Computed values

When alpha-Co in P63/mmc is calculated with PW91, the D(E) averaged from about 0.2 eV below to about 0.2 eV above EF is 0.833 states/eV per atom, the average Fermi velocity is 3.803 10⁵ m/s, the spin polarization near the Fermi level is -60.76 % and the maximum spin magnetic moment on a single atom is 1.627 μB. Measurements on it find an ordered moment of 1.71 μB (powder, for Co).